First-principles data

* Ag2Cu2Rh3 [I4mm, tetragonal]: PET-OMat-S (machine-learned potential) volume 14.5 Å^3/atom
* HfVO4 [P-421m]: HSEsol net spin moment 0.17 μB/atom
* α-N [Pa-3, cubic], +2.25% shear strain between [001] and [110]: r²SCAN+D3(BJ) computed direct gap E_g,dir 7.846 eV; vs measured: N2 (Pa-3): optical gap = 8.5 eV (film, 6 K, VUV absorption)
* SnSeTe [P21/m]: MS0 D(E) averaged from about 0.2 eV below to about 0.2 eV above E_F 0.132 states/eV per atom
* orthorhombic GeS, +1.8% shear strain between [010] and [001]: HSE06 computed direct gap E_g,dir 1.724 eV, median photon energy of the optical transitions 4.923 eV; vs measured: unstrained GeS (Pnma): smallest direct gap = 1.7 eV (single crystal, 20 K, photoreflectance)
* CePt2Zn3 [P6/mmm]: PBEsol (remark: doubtful) D(E) averaged from about 0.2 eV below to about 0.2 eV above E_F 1.409 states/eV per atom, maximum site-projected spin moment 0.466 Bohr magnetons
* Al5GaNi6 [Cmmm, orthorhombic]: r2SCAN mass density 6.553 g/cc, nearest-neighbor distance averaged over all atoms 2.476 Å, lattice constant a 4.064 Å, b lattice parameter 12.19 Å, c-axis lattice parameter 5.696 Å, ⟨d_NN⟩ (Ga site, 8-fold coordination) 2.483 Å
* In2Ta3V3 [I4mm, tetragonal]: MACE-MPA-0 (machine-learned potential) volume 17.4 Å^3/atom
* Ge2LaPt [Cmcm, orthorhombic]: SevenNet-0 (machine-learned potential) lowest ω_opt(Γ) (< 0 if imaginary) 30.78 cm⁻¹
* Cr3Ir [Pm-3n], -1.5% biaxial strain in the (001) plane: r²SCAN+rVV10 D(E) averaged from about 0.2 eV below to about 0.2 eV above E_F 1.389 states/eV per atom, strain energy per atom 9.600 meV per atom, average in-plane stress (tensile positive) -8.599 GPa
* TiMo2Ni [R-3m]: HSEsol D(E) averaged from about 0.2 eV below to about 0.2 eV above E_F 0.857 states/eV per atom, mean magnitude of the group velocity on the Fermi surface 3.396 10⁵ m/s
* CTe2 [P42/mnm, tetragonal]: optB88-vdW volume 36.0 Å^3/atom
* Te4WZr [Cmm2, orthorhombic]: rev-vdW-DF2 volume 27.8 Å^3/atom
* Br2CdO2Sn2 [C2/m, monoclinic]: r²SCAN+rVV10 direction-averaged hole mass m_h (harmonic mean) 1.059 m_0
* Ga3Ge2O14Sr3Ta [P321, trigonal]: SevenNet-0+D3(BJ) (machine-learned potential) volume 13.8 Å^3/atom
* Pt3Si3Ti2Zr [P3m1, trigonal], -2% biaxial strain in the (0001) plane: M08-SO computed band-gap energy 3.71 eV
* ordered CdS0.5Se0.5 [P3m1, trigonal], +3.38% shear strain between [11-20] and [1-100]: Stillinger-Weber (force field) strain energy per atom 3.397 meV per atom, shear stress 1.226 GPa
* Pt2AgCu3Al2 [R3m]: SG4 volume 13.5 Å^3/atom
* As2Bi4Te3 [P-3m1, trigonal]: rVV10 volume 32.7 Å^3/atom
* PSc [P63/mmc, hexagonal], started as wurtzite: PBEsol computed band-gap energy 0.00 eV; vs measured: PSc (Fm-3m): band gap = 1.1 eV
* Ba3BiNa3Sb2 [P-62m, hexagonal], at 3 GPa: HSE06 computed direct gap E_g,dir 1.218 eV, direction-averaged hole mass m_h (harmonic mean) 0.253 m_0
* MnRh2Y [P4/mmm, tetragonal]: MVS net spin moment 1.20 μB/atom
* Al4In2LuY [P4/mmm, tetragonal]: HSE06 lowest ω_opt(Γ) (< 0 if imaginary) 82.20 cm⁻¹
* Br6CdPb2 [P-31m, trigonal], -1.5% uniaxial strain along [11-20]: LDA volume 29.9 Å^3/atom